Calculated properties

HfNb7N8 (space group Pmmm) was studied in PET-OMAD-S (machine-learned potential), where its average volume per atom equals 10.6 Å³ per atom.
Mg5Zn2O7 (space group I4/mmm) (+2.4% uniaxial strain along [001]) was studied in SevenNet-l3i5 (machine-learned potential), where its average volume per atom equals 9.9 Å³ per atom.
Within PBE+D3(BJ), CuTlSe2 (space group I-42d) is found to have an average volume per atom of 25.8 Å³ per atom. Measurements on it find a volume of 24.81 Å³/atom (diffraction).
Within GFN1-xTB (tight binding), alpha-PbO2-type titanium(IV) oxide (-0.75% equibiaxial strain in (100)) is found to have an average volume per atom of 9.1 Å³ per atom. In experiments on unstrained TiO2 (P42/mnm), the volume is 10.40 Å³/atom (diffraction).